hybrid DFT (HSE06) predicts that Cs₂Li₄Br₅Cl (space group I-42m) (at 1 GPa) has a lattice constant a of 5.923 Å, a lattice constant c of 19.19 Å, a density of 3.593 g/cm³, a mean distance to the nearest neighbour of 2.645 Å, a shortest distance from Cs to its first shell of neighbours of 3.613 Å and a longest distance from Cs to its first shell of neighbours of 3.656 Å.
hybrid DFT (HSE06) gives Si₂S₃O (space group C2) (+3% biaxial strain in the (010) plane) a lattice constant a of 9.937 Å, a lattice constant b of 5.634 Å, a lattice constant c of 5.422 Å, a density of 2.131 g/cm³, a mean distance to the nearest neighbour of 1.886 Å and a shortest distance from S to its first shell of neighbours of 2.123 Å.
DFT (r2SCAN) gives VBiO₅ (space group C2/c) (+1.5% biaxial strain in the (001) plane) a lattice constant a of 7.357 Å, a lattice constant b of 9.050 Å, a lattice constant c of 7.485 Å, a density of 5.024 g/cm³, a mean distance to the nearest neighbour of 1.805 Å and a shortest distance from Bi to its first shell of neighbours of 2.046 Å.
DFT (r2SCAN) predicts that rutile-type ZrO₂ (at 8 GPa) has a lattice constant a of 4.801 Å, a lattice constant c of 3.238 Å, a density of 5.484 g/cm³, a mean distance to the nearest neighbour of 2.073 Å, a shortest distance from O to its first shell of neighbours of 2.073 Å and a longest distance from O to its first shell of neighbours of 2.090 Å. In the lab, ZrO2 (monoclinic, P21/c) at ambient pressure shows a density of 5.65 g/cm³.
DFT (r2SCAN) predicts that In6NP4As (space group R3) (-1% biaxial strain in the (0001) plane) has a lattice constant a of 6.996 Å, a lattice constant c of 20.16 Å, a density of 5.258 g/cm³, a mean distance to the nearest neighbour of 2.392 Å, a shortest distance from P to its first shell of neighbours of 2.500 Å and a longest distance from P to its first shell of neighbours of 2.571 Å.
DFT (r2SCAN) predicts that BaAuAlGe₂ (space group I4mm) has a lattice constant a of 4.674 Å, a lattice constant c of 10.40 Å, a density of 7.402 g/cm³ and a mean distance to the nearest neighbour of 2.805 Å.
DFT (r2SCAN) predicts that LiPtF6 (space group R-3) (remark: doubtful) has a lattice constant a of 7.035 Å and a mean distance from the Li site to its 12 nearest neighbours of 2.680 Å. In the lab, LiPtF6 (R-3) shows a = 4.975 Å (single crystal, 100 K, single-crystal X-ray diffraction).
DFT (PBEsol) predicts that Sn₂Si₂CGe₃ (space group Pmm2) has a lattice constant a of 3.829 Å, a lattice constant b of 3.945 Å, a lattice constant c of 11.22 Å, a density of 5.128 g/cm³ and a mean distance to the nearest neighbour of 2.322 Å.
DFT (r2SCAN) gives HgP₂ (space group Pna2₁) (+0.75% uniaxial strain along [001]) a lattice constant a of 9.850 Å, a lattice constant b of 5.430 Å, a lattice constant c of 5.191 Å, a density of 6.282 g/cm³, a mean distance to the nearest neighbour of 2.288 Å and a shortest distance from P to its first shell of neighbours of 2.177 Å.
DFT (PBEsol) predicts that Y₃Ag₂Al (space group P4/mmm) has a lattice constant a of 3.558 Å, a lattice constant c of 10.87 Å, a density of 6.148 g/cm³, a mean distance to the nearest neighbour of 3.088 Å and a mean distance from Y to its 8 nearest neighbours of 3.100 Å.
DFT (r2SCAN) gives RbAcTe₂ (space group P6₃/mmc) a lattice constant a of 4.866 Å, a lattice constant c of 17.20 Å, a density of 5.344 g/cm³ and a mean distance to the nearest neighbour of 3.452 Å.
hybrid DFT (HSE06) gives open-framework Si (Si24) (+1.6% uniaxial strain along [010]) a lattice constant a of 3.819 Å, a lattice constant b of 10.86 Å, a lattice constant c of 12.64 Å, a density of 2.135 g/cm³, a mean distance to the nearest neighbour of 2.357 Å and a shortest distance from Si to its first shell of neighbours of 2.355 Å. Experiment gives Si (Cmcm) a = 3.815, b = 10.684, c = 12.628 Å (single crystal, 100 K, single-crystal X-ray diffraction, on the paper's own axes). Experiment gives unstrained Si (Si24, Cmcm) a density of 2.163 g/cm³.